Simulation summary

GGA-PBE predicts that HgBe3S3Se in P3m1 has a formation energy per atom of -0.7 eV/atom. MACE-MPA-0 (machine-learned potential) predicts that V₂TiMoO₈ in Cm has a lowest optical phonon frequency at Γ (imaginary shown as negative) of 104.9 cm^-1. PET-OMat-S (machine-learned potential) predicts that GaB3SbP3 in R3m has a formation energy per atom of 0.0 eV/atom. GGA-PBE gives GaIn₂N₃ in Cm an atomic volume of 15 Å3/atom. r²SCAN predicts that Hf₃SiO₈ in Immm (-2.25% isotropic strain within the (100) plane) has an atomic volume of 11 Å3/atom. GGA-PBE predicts that Zn₅CdS₅Se in P3m1 (+2% isotropic strain within the (112̄0) plane) has a strain-induced change in total energy of 5.923 meV atom⁻¹ and a mean in-plane stress σ_∥ (positive = tensile) of 2.283 GPa. GGA-PBE predicts that CrAgTe₂ in R3m (+3% isotropic strain within the (0001) plane) has an atomic volume of 27 Å3/atom. GFN1-xTB (tight binding) gives WSSe in P3m1 an atomic volume of 18 Å3/atom. CHGNet 0.3.0 (machine-learned potential) predicts that TiZrPb₂O₆ in P4mm (+1% uniaxial deformation along [110], cell otherwise fixed) has a strain-induced change in total energy of 0.721 meV atom⁻¹ and a stress along the uniaxial loading direction (positive for tension) of 1.640 GPa. GGA-PBE gives Al₂CoIr in Fm3̄m an average DOS within approximately ±0.2 eV of the Fermi level of 0.389 states/eV per atom and a mean magnitude of the group velocity on the Fermi surface of 3.580 10⁵ m/s. GGA-PBE predicts that Si₆C₅Ge in Cm (+1% isotropic strain within the (001) plane) has an atomic volume of 12 Å3/atom. GGA-PBE gives Fe₂CdSr₃O₆ in C2/m (+0.8% isotropic strain within the (100) plane) an average DOS within approximately ±0.4 eV of the Fermi level of 0.327 states/eV per atom, a spin polarisation in the vicinity of the Fermi level of -54.03 %, a largest atomic spin magnetic moment of 3.013 μ_B, a strain-induced change in total energy of 1.010 meV atom⁻¹ and a mean in-plane stress σ_∥ (positive = tensile) of 1.610 GPa. When Cu2GeSe3 (Cc) is measured, the volume is 21.48 Å³/atom (293 K, diffraction). PBE+D3(BJ) gives Cu₂GeSe₃ in Cc an atomic volume of 22 Å3/atom. GGA-PBE gives Ti3VSi4 in Pm (at 15 GPa) an atomic volume of 13 Å3/atom. GGA-PBE predicts that ordered Hf₀.₂₅Zr₀.₇₅Si₂ in Amm2 has a density of 5.610 g/cm³, an average nearest-neighbor distance of 2.580 Å, a lattice parameter a of 7.352 Å, a lattice parameter b of 3.700 Å, a lattice parameter c of 14.73 Å and a mean bond length between the Zr site and its 10 nearest neighbours of 2.813 Å. PBE+D3(BJ) predicts that Al₅Cu₄Ag in C2/m ([010] axis strained uniaxially by +1.2%) has an average DOS within approximately ±0.2 eV of the Fermi level of 0.212 states/eV per atom, a strain-induced change in total energy of 0.959 meV atom⁻¹ and a stress along the uniaxial loading direction (positive for tension) of 1.906 GPa. PET-OMat-S (machine-learned potential) gives NiCoFe₂ in P4/mmm (remark: without LO-TO splitting) a highest Γ-point phonon frequency of 252 cm^-1. When unstrained MgSiO3 (R-3) is measured, the volume is 8.75 Å³/atom (diffraction). GGA-PBEsol predicts that akimotoite (MgSiO3) in R-3 (-2% biaxial strain in the (0001) plane) has an atomic volume of 9 Å3/atom. HSE06@PBE gives a two-dimensional crystal of GaSe (ε_biax = +2.4% in plane) a valence band maximum below the vacuum level of 6.2 eV. GLLB-SC gives SnAg₂BaS₄ in I222 (applied [100]–[010] shear of +6.75%) a harmonic average of the effective mass of holes over crystal directions of 0.525 mₑ. GGA-PBEsol predicts that Sn₂Pb₃S₄Se in Cm (remark: doubtful) has a formation energy per atom of -0.6 eV/atom. GLLB-SC gives vacancy-ordered double perovskite SnCs₂Cl₆ (-1.2% isotropic strain within the (001) plane) an electron effective mass of 0.71 mₑ. PBE+U gives Ga₂Fe₃InO₉ in Cmcm a lattice parameter a of 9.810 Å, a lattice parameter b of 5.668 Å and a lattice parameter c of 12.22 Å. r²SCAN predicts that GaB₂N₂P in Cm (remark: doubtful: it includes the strain energy of another functional's geometry) has a formation energy per atom of -0.4 eV/atom. GFN1-xTB (tight binding) predicts that ordered Ge₀.₁Si₀.₉ in R3m has a harmonic average of the effective mass of holes over crystal directions of 0.288 mₑ, a G_VRH of 45.19 GPa, a modulus of elasticity (Hill average) of 114.8 GPa, an elastic tensor component C11 of 150.3 GPa and an elastic tensor component C12 of 53.47 GPa. SevenNet-0 (machine-learned potential) gives ordered Ga₀.₅Al₀.₅N in P3m1 an atomic volume of 11 Å3/atom. GGA-PBE gives V2NbTa2C5 in Imm2 a formation energy per atom of -0.5 eV/atom. GGA-PBEsol gives FeCo5 in P2/m a lattice parameter a of 4.255 Å, a lattice parameter b of 2.461 Å, a lattice parameter c of 6.024 Å, a density of 9.226 g/cm³, an average nearest-neighbor distance of 2.442 Å and a ∠(a, c) of the conventional cell of 90.10 deg. GGA-PBEsol gives InSc₂N₃ in C2/m (applied [010]–[100] shear of +4.5%) an average nearest-neighbor distance of 2.236 Å, a distance from nitrogen to the closest atom in its first coordination shell of 2.194 Å and a longest N bond length in the first coordination shell of 2.340 Å. GGA-PBEsol gives AlIn₃P₂As₂ in Cm (+1% isotropic strain within the (001) plane) an electron effective mass of 0.04 mₑ. GGA-PBEsol gives CdZnS2 in P-4m2 (+1.5% biaxial strain in the (001) plane) a lattice parameter a of 3.993 Å, a lattice parameter c of 5.543 Å, a density of 4.546 g/cm³, an average nearest-neighbor distance of 2.392 Å, a distance from cadmium to the closest atom in its first coordination shell of 2.516 Å and a longest Cd bond length in the first coordination shell of 2.516 Å. PET-OMat-S (machine-learned potential) predicts that Fe3CoB4 in Pm has a lowest optical phonon frequency at Γ (imaginary shown as negative) of 196.4 cm^-1.